Calculated properties

1. trigonal BeZn5S5Te (P3m1): TPSS theoretical lowest direct bandgap 1.225 eV
2. InAlN2 (Cm): DFT (PBE) theoretical lowest direct bandgap 1.121 eV [measured: Al0.5In0.5N (alloy, wurtzite, P63mc): optical gap = 2.56 eV (film, sputtered on sapphire, degenerate n-type 10^20-10^21 cm-3, Burstein-Moss shifted)]
3. orthorhombic-I zirconia (Pbca), on the lattice of TiO2: HSEsol theoretical lowest direct bandgap 4.964 eV [measured: unstrained ZrO2 (monoclinic, P21/c): smallest direct gap = 5.3 eV (electron energy loss spectroscopy)]
4. 2H-molybdenum ditelluride (P63/mmc), -2% biaxial strain in the (0001) plane: DFT-LDA theoretical lowest direct bandgap 1.056 eV [measured: MoTe2 (P63/mmc): smallest direct gap = 1.06 eV (roughly, as the A exciton's energy, at an unstated temperature, by spectroscopic ellipsometry, on exfoliated multilayer flakes)]